PET-OMat-S+D3(BJ) (machine-learned potential) predicts that a 2D sheet of BiSb<sub>3</sub>S<sub>3</sub>Te<sub>3</sub> (#8) (1-layer) has an enthalpy of formation of -0.17 eV per atom.
r2SCAN+D4 predicts that a (110)-oriented sphalerite ZnTe surface (13.1 Å thick film) has an electron affinity χ of 3.20 eV. In experiments on ZnTe (zincblende, F-43m), the electron affinity is 3.53 eV (300 K).
PBE+D2 predicts that Sc3S2N (Immm) has a DOS within ~0.4 eV of E<sub>F</sub> of 0.426 states/eV per atom.
r2SCAN gives Zn<sub>2</sub>Mg<sub>2</sub>SiGeO<sub>8</sub> (#8) a theoretical density of 4.492 g/cm3, an avg. NN distance r<sub>NN</sub> of 1.805 angstrom, a cell parameter a of 10.35 angstrom, a b of 5.966 angstrom, a c of 4.888 angstrom and a lattice angle β of the conventional cell of 90.17 °.
PBE predicts that La4ScAlLu2O12 (Cm) has an average distance from Sc to its 4 nearest neighbors of 2.066 angstrom and an average distance from Al to its 4 nearest neighbors of 1.820 angstrom.
PBEsol gives Pd<sub>Cu</sub> in CuCo<sub>2</sub> (#10) (doped with 12.5% palladium) a cell parameter a of 4.353 angstrom, a b of 2.464 angstrom, a c of 6.092 angstrom, an average bond length at the dopant site (12 nearest neighbors) of 2.527 angstrom and a change in average atomic volume of 1.540 %.
PBE gives Sb<sub>i</sub><sup>×</sup> in CuPt-ordered Ga<sub>2</sub>AsSb (#160) (28-atom host supercell) a DOS within ~0.4 eV of E<sub>F</sub> of 0.126 states/eV per atom.
PBE0@PBE predicts that SnMg<sub>4</sub>GeSi<sub>2</sub>N<sub>8</sub> (#1) has a computed largest eigenvalue gap in the neighborhood of the Fermi level of 4.840 eV and a computed E<sub>LUMO</sub> − E<sub>HOMO</sub> of 4.840 eV.
PBEsol predicts that a (001)-oriented NiPd<sub>2</sub>IrGe<sub>2</sub> surface (#115) (19.3 Å thick film) has a vacuum work function of 4.78 eV.
PBEsol predicts that a (11-20)-oriented NiCoRu surface (#156) (6.4 Å thick film) has a vacuum work function of 4.60 eV.
LAK gives Hf2TaC3 (P-3m1) a DOS within ~0.4 eV of E<sub>F</sub> of 0.196 states/eV per atom.
PBE predicts that a (100)-oriented IrHfSi<sub>2</sub> surface (#31) (6.1 Å thick film) has a surface energy of 1.45 J m-2.
PBE predicts that a (100)-oriented film of WGeSi (roughly 8 Å in thickness, outermost Ge sites occupied by Pt) has a vacuum work function of 4.82 eV.
LDA predicts that the (110) surface of NiMg (Pm-3m) (10.6 Å film) has a computed band-gap energy of 0.00 eV.
PBEsol gives Y<sub>Ba</sub> in tetragonal BaO<sub>2</sub> (#139) (1 in every 8 substituted) a net μ<sub>spin</sub> per cell of 0.999 μ_B and a largest atomic spin magnetic moment of 0.433 μ_B.
PBE gives a (110)-oriented Al<sub>4</sub>Pt surface (#87) (13.1 Å thick film) a DOS within ~0.2 eV of E<sub>F</sub> of 0.394 states/eV per atom.
PBEsol predicts that W substituting for Mo (site 1 of 2) in MoN (P63/mmc) (under -0.8% of biaxial strain in the (0001) plane, 1 in 16) has a cell parameter a of 2.809 angstrom, a c of 11.36 angstrom, an average bond length at the dopant site (6 nearest neighbors) of 2.112 angstrom and a change in average atomic volume of 0.102 %.
r2SCAN predicts that V<sub>Ca</sub><sup>×</sup> in a sheet of CaH<sub>2</sub>O<sub>2</sub> (35-atom host supercell) has a vacuum work function of 5.73 eV.
revPBE+D3(BJ) predicts that AlGaAs<sub>2</sub> (#156) has a computed largest eigenvalue gap in the neighborhood of the Fermi level of 0.947 eV and a computed E<sub>LUMO</sub> − E<sub>HOMO</sub> of 0.947 eV.
PBEsol predicts that a (001)-oriented PtCo surface (#51) (13.7 Å thick film) has a surface energy of 2.12 J m-2.
r2SCAN+D4 gives an atomically thin sheet of rhombohedral Sb₂SSeTe (No. 160) (1-layer slab) (remark: doubtful: it includes the strain energy of another functional's geometry) an enthalpy of formation of -0.18 eV per atom.
PBE gives La<sub>2</sub>Li<sub>2</sub>K<sub>3</sub>CsCl<sub>12</sub> (#115) (remark: doubtful) a harmonic average of the effective mass of holes over crystal directions of 2.019 m_e.
r2SCAN+D4 gives ordered InGa₀.₅Al₀.₅O₃ (Cm) a volume of 11.1 Å3/atom.
MACE-MPA-0 (machine-learned potential) gives C16 NiZr<sub>2</sub> (#140) a volume of 18.7 Å3/atom. In experiments on it, the volume is 18.32 Å³/atom (diffraction).